| Formula | Space group | Case | Theory | Remark | Result | observed |
|---|---|---|---|---|---|---|
| Tl5Ga3 | C2/m | - | GGA-PBEsol | - | a-axis lattice constant 11.73 Å; unit-cell edge length b 6.305 Å; unit cell dimension c 6.240 Å; mass density 10.38 g/cm³; average nearest-neighbour interatomic distance 3.120 Å; lattice parameter β (conventional cell) 121.4 deg | - |
| Li2BaSrCl6 | P4/mmm | - | PET-MAD-S 1.6 (machine-learned potential) | - | minimum optical phonon frequency ω_min at the Γ point (imaginary modes negative) -55.89 cm^-1 | - |
| BAs | P63/mmc | - | GFN1-xTB (tight binding) | - | atomic volume 17 Å^3/atom | BAs (F-43m): volume 13.63 Å³/atom (diffraction) |
| Ba2TiSnO6 | Pmm2 | - | HSE | - | calculated minimum direct energy gap 3.699 eV | - |
| VTiGe2 | Immm | - | revPBE | - | calculated band gap 0.0 eV | - |
| SrHCl | P4/nmm | - | LDA | - | ε∞ (isotropic average) 3.727; static refractive index n(0) averaged over directions 1.931; signed birefringence (nε − nω) 0.000 | - |
| Hf3Pt | P63/mmc | under 5 GPa pressure | GGA-PBEsol | - | a-axis lattice constant 5.879 Å; unit cell dimension c 4.988 Å; mass density 16.25 g/cm³; average nearest-neighbour interatomic distance 2.875 Å | - |
| CdZnSSe | P3m1 | - | r²SCAN | without LO-TO splitting | highest-frequency Γ mode without LO–TO splitting 334 cm^-1 | - |